Computed values

| compound | symmetry | system | functional | remark | net spin moment [μ_B/atom] | experiment |
|---|---|---|---|---|---|---|
| CrCoNiPt | Pmmm | - | HSE06 | - | 1.81 | - |
| Heusler DyPd2In | - | - | GAM | - | 1.15 | - |
| TaMnRuGa | F-43m | (110) surface, 4.3-Å-thick slab | r2SCAN | - | 0.69 | - |
| BaMnP<sub>2</sub>Se<sub>8</sub> | P-3 | - | WC | - | 0.25 | - |
| Cr2TeO6 | P42/mnm | (001) surface, 18.3 Å film | PBEsol | - | 0.44 | - |
| RbUAuSe3 | Cmcm | - | HSE06 | - | 0.33 | - |
| MgPt<sub>2</sub>Ni | I4/mmm | - | PBEsol | - | 0.25 | - |
| MnFe<sub>3</sub>Co | Imm2 | - | HSE06 | doubtful: the result may owe much to the strain of another method's geometry | 2.74 | - |
| Hf<sub>6</sub>Fe<sub>5</sub>Co | Immm | (001) surface, 6.6-Å-thick slab | r2SCAN | doubtful | 0.53 | - |
| Co<sub>3</sub>Al | P-6m2 | (11-20) surface, 5.1-Å-thick slab | r2SCAN | - | 1.23 | - |
| CsCl-type neptunium monotelluride | - | (110) surface, 15.7-Å-thick slab | PBEsol | - | 2.42 | - |
| BaIrRhCu | R3m | (11-20) surface, 4.3-Å-thick slab | r2SCAN | - | 0.38 | - |
| FeCo6Ni5 | Immm | (001) surface, 15.5 Å film | r2SCAN | - | 1.48 | - |
| Co2AgAl | P3m1 | (11-20) surface, 5.4 Å film | PBEsol | - | 0.76 | - |
| NiVO<sub>4</sub> | C2/c | (110) surface, 13.6-Å-thick slab | PBEsol | doubtful: the run may have ended in a false, metastable or unconverged electronic or spin state | 0.21 | - |
| CrPt<sub>3</sub> | P6<sub>3</sub>/mmc | - | r2SCAN | - | 0.69 | Cr0.25Pt0.75 (Pm-3m): saturation moment per atom = 0.63 μB (spontaneous magnetization) |
| NaMoF<sub>6</sub> | Fm-3m | (001) surface, 8.3-Å-thick slab | SCAN+rVV10 | - | 0.12 | - |
| CoCuInBi | Pmc2<sub>1</sub> | (110) surface, 6.4-Å-thick slab | PBEsol | - | 0.26 | - |
| Na4NpO5 | I4/m | - | HISS | - | 0.10 | - |
| CaMnFeSi2 | I-4m2 | (100) surface, 3.8 Å film | HISS | doubtful | 1.38 | - |
| Cu<sub>4</sub>PdO<sub>8</sub> | F-43m | - | PBEsol | - | 0.28 | - |
| CoNi3Mn4 | Im-3m | - | revTPSS | - | 2.28 | - |
| K<sub>2</sub>AgVSe<sub>4</sub> | Fddd | (100) surface, 4.4-Å-thick slab | PBEsol | - | 0.25 | - |
| ScCoH3 | Cmcm | (100) surface, 5.2 Å film | r2SCAN | - | 0.31 | - |